HISS gives CuAl₂Mo (space group Pmmm, no. 47) a mean density of states in a window of roughly ±0.2 eV centred on EF of 0.354 states/eV per atom and an avg. Fermi velocity vF of 7.084 10⁵ m/s.

WC predicts that AlIn₄PSb₄ (space group R3m, no. 160) (in the unit cell of Ga₄AlPSb₄) has a mean density of states in a window of roughly ±0.2 eV centred on EF of 0.029 states/eV per atom.

DFT (PBEsol) gives Fe₂Si (diiron silicide) (space group P-3m1, no. 164) (applied [0001]–[11-20] shear of +1.5%) a mean density of states in a window of roughly ±0.2 eV centred on EF of 0.575 states/eV per atom, a spin polarization near EF of 53.87 %, a largest atomic spin magnetic moment of 2.551 μ_B, a total energy per atom referenced to zero strain of 0.912 meV/atom and a σ_shear of 1.853 GPa.

r2SCAN meta-GGA gives PdAu (space group Pmmn, no. 59) a mean density of states in a window of roughly ±0.2 eV centred on EF of 0.773 states/eV per atom, a ħω_p (directional average) of 5.770 eV and a directionally averaged resistivity–mean free path product of 11.27 10⁻¹⁶ Ω m².

DFT-LDA predicts that VTiC (space group P4/nmm, no. 129) has a mean density of states in a window of roughly ±0.2 eV centred on EF of 0.806 states/eV per atom.

HSE06 hybrid DFT predicts that ZrSc₂O (space group Cmmm, no. 65) has a mean density of states in a window of roughly ±0.2 eV centred on EF of 0.641 states/eV per atom and an avg. Fermi velocity vF of 3.870 10⁵ m/s.

DFT-LDA predicts that ZnAg₄La (space group Cmmm, no. 65) has a mean density of states in a window of roughly ±0.2 eV centred on EF of 0.623 states/eV per atom.

DFT-LDA predicts that InBP₂ (space group R3m, no. 160) (ε_[1-100] = +2.4%, uniaxial) has a mean density of states in a window of roughly ±0.2 eV centred on EF of 0.055 states/eV per atom.

r2SCAN+D3(BJ) predicts that BaAuAl2Ge (space group I4mm) has a mean density of states in a window of roughly ±0.2 eV centred on EF of 0.276 states/eV per atom.

HSEsol+SOC predicts that Pt₅Ba (space group P6/mmm, no. 191) (remark: doubtful) has a mean density of states in a window of roughly ±0.2 eV centred on EF of 0.472 states/eV per atom.

HSE06 hybrid DFT gives NbAsP (space group P4/nmm) a mean density of states in a window of roughly ±0.2 eV centred on EF of 0.341 states/eV per atom.

HSE06 hybrid DFT gives In₂Pt₃Te₂ (space group R-3m, no. 166) a mean density of states in a window of roughly ±0.2 eV centred on EF of 0.329 states/eV per atom.

r2SCAN meta-GGA predicts that ZnCaGe (space group P6₃/mmc, no. 194) has a mean density of states in a window of roughly ±0.2 eV centred on EF of 0.193 states/eV per atom.

rMS-RPBEl predicts that SnIn (space group P4/mmm, no. 123) (external pressure of 3 GPa) has a mean density of states in a window of roughly ±0.2 eV centred on EF of 0.482 states/eV per atom and an avg. Fermi velocity vF of 12.41 10⁵ m/s.

BEEF-vdW predicts that Ta2Nb2CN (space group Imm2) (on the lattice of Ta2Mo2CN) has a mean density of states in a window of roughly ±0.2 eV centred on EF of 0.741 states/eV per atom.

SG4 gives Nb (niobium) ((001) plane strained biaxially by -2%) a mean density of states in a window of roughly ±0.2 eV centred on EF of 1.471 states/eV per atom, an avg. Fermi velocity vF of 5.705 10⁵ m/s, a ħω_p (directional average) of 9.534 eV, a ħω_p,ab of 9.641 eV, a Drude plasma energy ħω_p along the c axis of 9.317 eV and a directionally averaged resistivity–mean free path product of 3.772 10⁻¹⁶ Ω m². As measured, unstrained Nb (Im-3m) has a plasma energy of 7.21 eV (from infrared Drude fit, optical), a plasma energy of 7.91 eV (from infrared Drude fit, optical) and a product of resistivity and mean free path of 3.7 10⁻¹⁶ Ω m² (the empirical constant of Goodman and Kuhn).